{"formula": "Ti2ZrCN2", "sg": "P3m1", "case": "(11-20) surface, 4.6 Å film", "xc": "DFT (LDA)", "work function Φ [eV]": 3.39}
{"formula": "TiNbAlC", "sg": "P-6m2", "case": "Si substituting for Al (next to 6 Al and 6 Nb), 1 in 8", "xc": "DFT (r2SCAN)", "energy of substitution [eV]": 0.15}
{"formula": "La1 Lu1 O8 Ta2", "sg": "C2, no. 5", "xc": "HSE06@PBE", "computed largest E_g near the Fermi energy [eV]": 5.878, "computed E_LUMO − E_HOMO [eV]": 5.878}
{"formula": "InGaSb2", "sg": "Cm", "case": "(010) surface, 5.7 Å film", "xc": "r2SCAN+D3(BJ)-ATM", "work function Φ [eV]": 4.36}
{"formula": "Au1 K1 S1", "sg": "Cmcm, no. 63", "xc": "DFT (r2SCAN)", "unit-cell parameter a [Å]": 6.318, "unit-cell parameter b [Å]": 7.849, "lattice parameter c [Å]": 6.674, "observed": "a = 6.304, b = 7.85, c = 6.52 Å (diffraction, on the paper's own axes)"}
{"formula": "Hf2 N5 Ti2 Zr1", "sg": "I4/mmm, no. 139", "xc": "rSCAN", "E_form [eV atom⁻¹]": -1.97}
{"formula": "Hg2 Pb1 Se6 Zn3", "sg": "Cm, no. 8", "case": "As on the Se site (site 6 of 6), 8.33% As", "xc": "DFT (PBE)", "unit-cell parameter a [Å]": 15.16, "unit-cell parameter b [Å]": 4.154, "lattice parameter c [Å]": 11.40, "average bond length at the dopant site (4 nearest neighbors) [Å]": 2.481, "relative change in volume per atom [%]": -0.240}
{"formula": "H4MgZnO4", "sg": "C2/m", "case": "Cu substituting for Mg, 1 in 4", "xc": "PBE+D3(BJ)", "energy of substitution [eV]": 5.45}
{"formula": "marcasite-type RuSb2", "case": "(1 0 0) facet, 15.0 Å film", "xc": "revTPSS", "work function Φ [eV]": 4.57}
{"formula": "S1 Se1 W1", "sg": "P-3m1, no. 164", "case": "2D slab, 2 layers", "xc": "r2SCAN+D3(BJ)", "remark": "doubtful", "electron effective mass m* [m_e]": 0.33}
{"formula": "B3N2P", "sg": "P3m1", "case": "neutral B vacancy (next to 4 N), 24-atom cell", "xc": "DFT (PBE)", "remark": "doubtful", "electronic density of states near the Fermi level (within about 0.4 eV) [states/eV per atom]": 0.113}
{"formula": "4H-SnS2", "case": "2D slab, 2 layers", "xc": "PBE+D3(BJ)", "E_vac − E_CBM [eV]": 5.28, "observed": "SnS2 (P-3m1): electron affinity 4.2 eV"}